Task: estimate the DFT-PBEsol result for BaCu₂Se₂ [P3̄m1].
Answer: mean atomic volume 21.8 Å³ per atom
Measurements on BaCu2Se2 (Pnma) find a volume of 21.75 Å³/atom (diffraction).

Q: What does DFT-PBEsol give for LiCdTeI [R3m]?
A: The mean atomic volume is 33.5 Å³ per atom.

Q: What does DFT-r2SCAN give for IrRh [P6̄m2]?
A: The mean atomic volume is 14.0 Å³ per atom.

Q: What does DFT-r2SCAN give for LiMoCl₆ [R3̄]?
A: The mean atomic volume is 23.0 Å³ per atom.

Q: What does DFT-HSE06 give for CrB-type ScSi [Cmcm]?
A: The mean atomic volume is 18.0 Å³ per atom.

Q: What does DFT-r2SCAN give for Cs₂MgPbS₄ [I4̄2m]?
A: The mean atomic volume is 30.8 Å³ per atom.

Task: estimate the LDA+U result for La₆GaFeO₂ [Fm3̄m] (remark: not the ground state).
Answer: mean atomic volume 23.5 Å³ per atom

Q: What does DFT-r2SCAN give for ordered Ge₀.₂₅Si₀.₇₅ [Cc]?
A: The mean atomic volume is 18.9 Å³ per atom.

Q: What does WC give for RbBi2 [Fd-3m]?
A: The mean atomic volume is 36.2 Å³ per atom.

Task: estimate the PET-OMat-S (machine-learned potential) result for AgSbSn₂ [P4/mmm].
Answer: mean atomic volume 25.0 Å³ per atom

Task: estimate the PET-MAD-S 1.6 (machine-learned potential) result for La₂SeSF₂ [Imm2].
Answer: mean atomic volume 20.6 Å³ per atom

Task: estimate the DFT-PBEsol result for RuRh₂ [I4/mmm].
Answer: mean atomic volume 13.4 Å³ per atom

Task: estimate the non-SCC DFTB (tight binding) result for w-BN.
Answer: mean atomic volume 6.4 Å³ per atom
In experiments on BN (F-43m), the volume is 5.91 Å³/atom (diffraction).

Q: What does DFT-HSE06 give for Sr₂PtO₄ [Cmmm]?
A: The mean atomic volume is 16.6 Å³ per atom.

Task: estimate the PET-MAD-S 1.6 (machine-learned potential) result for Pb₃SnTe₄ [C2/m].
Answer: mean atomic volume 34.5 Å³ per atom

Q: What does DFT-PBEsol give for IrCu₈ [I4/mmm] (-1.5% uniaxial strain along [110])?
A: The mean atomic volume is 11.7 Å³ per atom.